Simulation summary

1. MnTiO3-II, -1.5% equibiaxial strain in (0001): r2SCAN max. atomic spin moment m_s 4.317 μ_B [experiment: unstrained MnTiO3 (R3c): ordered moment = 3.9 μB (for Mn, at 2 K, by neutron diffraction)]
2. iron chloride FeCl2, 2D sheet, constrained to the MgCl2 lattice: HSE06 (remark: doubtful: the run may have ended in a false, metastable or unconverged electronic or spin state) max. atomic spin moment m_s 3.670 μ_B
3. CeAu4Si2 (Cmmm), +3% biaxial strain in the (100) plane: LDA (VWN) max. atomic spin moment m_s 0.727 μ_B
4. monoclinic vanadium palladium oxide V3Pd2O9 (Cc): r2SCAN max. atomic spin moment m_s 0.950 μ_B
5. α-quartz-type FePO4, -1.5% equibiaxial strain in (11-20): PBE0 (remark: not the ground state) max. atomic spin moment m_s 4.204 μ_B [experiment: FePO4 (Pnma): ordered moment = 4.15 μB (for Fe, at 2 K, by neutron diffraction, on a powder)]
6. hexagonal lithium manganese molybdenum oxide Li2MnMo3O8 (P63mc): r2SCAN max. atomic spin moment m_s 4.463 μ_B
7. orthorhombic CaMnBO4 (Ccc2): r2SCAN max. atomic spin moment m_s 3.700 μ_B
8. cubic AgEuHfWO6 (F-43m): r2SCAN max. atomic spin moment m_s 6.515 μ_B
9. orthorhombic CaVGe2O7 (Ama2): PBE+U max. atomic spin moment m_s 1.070 μ_B
10. SrCaTiMnO6 (Pmmm): PBE+U max. atomic spin moment m_s 2.943 μ_B
11. K2PtCl6-type Rb2MoCl6: HSE06 max. atomic spin moment m_s 1.460 μ_B
12. monoclinic Li3Co3TeO8 (C2/m): r2SCAN max. atomic spin moment m_s 2.950 μ_B